Simulation summary

crystal & space group & system & theory & volume [Å³/atom] & expt. \\
\hline
tellurium (Te) & Pm-3m & started as Pmma & PBE+D3(BJ) & 31.0 & Te (P3121): volume = 33.94 Å³/atom (diffraction) \\
tetragonal InTe & I4/mcm & - & LAK & 37.4 & InTe (Fm-3m): volume = 29.22 Å³/atom (diffraction) \\
PbCdSeTe & R3m & at 3 GPa & r2SCAN & 27.3 & - \\
RuNiSi2 & P21 & - & SevenNet-l3i5 (machine-learned potential) & 12.4 & - \\
B2 silver(I) chloride & - & - & r2SCAN & 19.5 & AgCl (Fm-3m): volume = 21.33 Å³/atom (diffraction) \\
Al2PAs & R3m & +1.2% biaxial strain in the (0001) plane & PET-OMat-S+D3(BJ) (machine-learned potential) & 21.8 & - \\
MnBi2ZnO6 & R3 & - & PBE+U & 12.6 & - \\
In4Te2SeS & Cm & - & PET-OMAD-S (machine-learned potential) & 28.2 & - \\
moganite (SiO2) & C2/c & - & non-SCC DFTB (tight binding) & 12.5 & volume = 12.67 Å³/atom (298 K, diffraction) \\
Hg3Pd7HfCa & Pm & - & MACE-MPA-0 (machine-learned potential) & 19.5 & - \\
TaW2Mo2C5 & P3m1 & P3m1 order with 7% unlike pairs & PBEsol & 10.4 & - \\
Hg6SSe5 & Cm & - & PET-OMAD-S+D3(BJ) (machine-learned potential) & 27.3 & - \\
gamma-gallium(II) selenide & R3m & -2% biaxial strain in the (0001) plane & optB88-vdW & 25.3 & unstrained GaSe (P63/mmc): volume = 24.13 Å³/atom (diffraction) \\
NbTiZrN3 & P3m1 & - & PBEsol & 10.5 & - \\
Co6TiGe6 & P6/mmm & -1.5% biaxial strain in the (0001) plane & MACE-MPA-0 (machine-learned potential) & 12.9 & - \\
RuZrSr2O6 & I4/m & - & SevenNet-l3i5 (machine-learned potential) & 13.5 & - \\